First-principles data

r2SCAN meta-GGA run on tetragonal vanadium nitride V8N (310) (P4_2/mnm) finished: γ_surf = 2.98 J/m²
r2SCAN meta-GGA run on La4TaN5 (I4/m) finished: middle principal plasma frequency normalised by the highest = 0.80, total solar absorptance of a smooth, flat surface = 62 %, visible light transmittance of a film 200 nm thick = 7 %, plasmonic figure of merit −ε′/ε″ at 555 nm = 0.00, reflectance R at λ = 555 nm = 23 %, polarization contrast in reflectance at 555 nm = 0 points
r2SCAN meta-GGA run on cubic CdF2 finished: volume per atom = 13.0 A^3/atom; vs experimental value: volume 13.03 Å³/atom (diffraction)
r2SCAN+rVV10 run on hexagonal intermetallic LaHg2 (10-12) (P6/mmm) finished: γ_surf = 1.00 J/m²
r2SCAN with independent particles and HSE06's gap run on trigonal AlGeTe3 (P-31m) finished: polarization-dependent absorption edge shift = 0.02 eV, high-frequency dielectric constant ε_∞ in the independent-particle approximation = 11.56, theoretical maximum solar cell efficiency for a film 500 nm thick = 22.8 %, α at λ = 589 nm = 8.64 per μm
r2SCAN+rVV10 run on orthorhombic barium manganese sulfide BaMnS2 (021) (Pnma) finished: γ_surf = 0.80 J/m²
HSE06 hybrid DFT run on monoclinic N3PSi (P2_1) finished: a-axis lattice thermal conductivity at 300 K (BTE, HSE06) = 107.74 W/mK, κ_L along b at 300 K (BTE, HSE06) = 119.11 W/mK, BTE-predicted c-direction phonon thermal conductivity κ_ph at 300 K in HSE06 = 112.21 W/mK, phonon mean free path at 50% cumulative lattice thermal conductivity at 300 K (BTE, HSE06) = 292.8 nm, average isotopically pure lattice thermal conductivity at 300 K (BTE, HSE06) = 112.96 W/mK, four-phonon scattering fraction for heat-carrying phonons at 300 K (BTE, HSE06) = 4.4 %
optB86b-vdW run on CrB-type SiSr (Cmcm) finished: net spin moment = 0.00 Bohr magnetons per atom
r2SCAN meta-GGA run on tetragonal Si3V5 finished: crystallographic density D_x = 5.48 g/cc, signed distance to the hull of all other phases (positive above) = -74 meV atom⁻¹, atomization energy per atom = 5.29 eV/atom, density of states at the Fermi level = 0.58 per eV per atom; vs experimental value: density 5.27 g/cm³
r2SCAN meta-GGA run on CrB-type AlHf finished: RMS Fermi velocity v_F,rms = 5.74 10⁵ m/s, intraband plasma frequency for a-axis polarisation = 6.51 eV, b-axis plasma energy ħω_p = 3.60 eV, unscreened plasma frequency along c = 3.82 eV
HSE06 hybrid DFT run on orthorhombic potassium lead oxide K2PbO3 (Cmc2_1) finished: calculated band gap E_g = 2.74 eV
r2SCAN meta-GGA run on Dy2NiAs2 (P63/mmc) finished: shear modulus μ = 55 GPa, elastic modulus (E) = 141 GPa
r2SCAN+rVV10 run on monoclinic intermetallic La6FeTl2 (110) (C2/m), NSP calculation finished: γ_surf = 0.75 J/m²
r2SCAN meta-GGA run on rhombohedral AgGaGeO4 (R3c) finished: calculated E_g^dir = 2.22 eV
r2SCAN+rVV10 run on orthorhombic intermetallic Tl5PbBi2 (Pbam) finished: calculated band gap E_g = 0.00 eV
r2SCAN+U run on rhombohedral C2CaNiO6 (R-3) finished: compression modulus = 109 GPa
an independent-particle absorption spectrum (r2SCAN, shifted to HSE06's gap) run on KSr2TaO5 (I4/mcm) finished: Δn at 589 nm (for hν < direct E_g) = 0.043, n at 589 nm (for ħω < direct E_g) = 1.87, calculated optical absorption edge minus bandgap = 0.13 eV, birefringence at 589 nm = 0.043, refractive index at 589 nm = 1.869
r2SCAN meta-GGA run on trigonal Hf6N2O (P-31m) finished: volume per atom = 15.4 A^3/atom
r2SCAN+rVV10 run on Er2TeSe (R3m) finished: formation energy from the elements = -1.78 eV/atom
r2SCAN meta-GGA run on monoclinic strontium iridium carbide Sr4Ir3C5 (C2/m) finished: net spin moment = 0.00 Bohr magnetons per atom
r2SCAN meta-GGA run on rhombohedral yttrium osmium oxide Y6OsO12 (0001) (R-3) finished: γ_surf = 0.87 J/m²
HSE06 hybrid DFT run on Al2(C8H22N2)(PO4)2F2 (P-1) finished: calculated band gap E_g = 7.63 eV
HSE06 hybrid DFT run on brannerite-type O6ThTi2 finished: calculated E_g^dir = 4.95 eV
r2SCAN meta-GGA run on tetragonal intermetallic Ti2Ta2In (I4/mmm) finished: middle principal plasma frequency normalised by the highest = 1, total solar absorptance of a smooth, flat surface = 42 %, visible light transmittance of a film 200 nm thick = 0.00 %, plasmonic figure of merit −ε′/ε″ at 555 nm = 0.10, reflectance R at λ = 555 nm = 51 %, polarization contrast in reflectance at 555 nm = 4 points
r2SCAN meta-GGA run on tetragonal Ge2HfO6 (P4_2/mnm) finished: net spin moment = 0.00 Bohr magnetons per atom
r2SCAN meta-GGA run on LaPtAg (Cmcm) finished: volume per atom = 23.4 A^3/atom
r2SCAN meta-GGA run on tetragonal BeGeP2 (I-42d) finished: volume per atom = 17.5 A^3/atom
r2SCAN meta-GGA run on NdRhGe3 (I4mm) finished: r2SCAN superconducting coherence length in the clean limit = 1617 nm, defect-free London length λ_L with the r2SCAN functional = 57 nm, r2SCAN-calculated λ × mean-squared phonon energy = 118 meV², Allen-Dynes logarithmic average frequency ω_ln calculated with the r2SCAN functional = 13.8 meV
HSE06 hybrid DFT run on Sb2SiO5 (C2/c) finished: net spin moment = 0.00 Bohr magnetons per atom
r2SCAN+rVV10 run on trigonal GaGeHLa (10-11) (P3m1) finished: γ_surf = 0.63 J/m²
HSEsol run on Mg2ZnTe3 (Cc) finished: total (electronic + ionic) dielectric constant = 8.1
the bands' velocities (r2SCAN, with PBEsol's spin-orbit correction) run on monoclinic intermetallic TiTaMo (C2/m) finished: r2SCAN plasma frequency = 3.88 eV